DFT results

hybrid DFT (HSE06) gives Pb3Nb4O13 (R3m) a theoretical lowest direct bandgap of 3.94 eV. r2SCAN+U+rVV10 gives CuF$_{6}$Na$_{3}$ (R-3) a theoretical lowest direct bandgap of 2.61 eV. DFT (r2SCAN) gives Ca$_{2}$LaO$_{6}$Ru (Pc) a theoretical lowest direct bandgap of 1.57 eV. hybrid DFT (HSE06) predicts that Hf$_{2}$Na$_{6}$O$_{7}$ (P-1) has a theoretical lowest direct bandgap of 4.56 eV. HSE06+D3 predicts that Bi$_{3}$S$_{6}$Sb (R3m) has a theoretical lowest direct bandgap of 0.96 eV, a theoretical density of 6.40 g/cm3 and a decomposition energy ΔE$_{d}$ (compound minus competing phases) of 62 meV per atom. hybrid DFT (HSE06) predicts that AlN has a theoretical lowest direct bandgap of 5.62 eV and a theoretical density of 3.28 g/cm3. Measurements on it find a band gap of 6.2 eV (2H, direct) and a density of 3.26 g/cm³ (wurtzite, 300 K). hybrid DFT (HSE06) predicts that hexagonal delafossite CuO$_{2}$Sc has a theoretical lowest direct bandgap of 3.75 eV. Experiment gives CuO2Sc (3-layer polytype, R-3m) an optical gap of 3.88 eV (powder, UV-vis absorption spectra). r2SCANh predicts that CdGeIn$_{2}$N$_{4}$ (I-42m) has a theoretical lowest direct bandgap of 1.08 eV, a theoretical SOC-corrected band gap of 1.08 eV and a theoretical density of 6.89 g/cm3.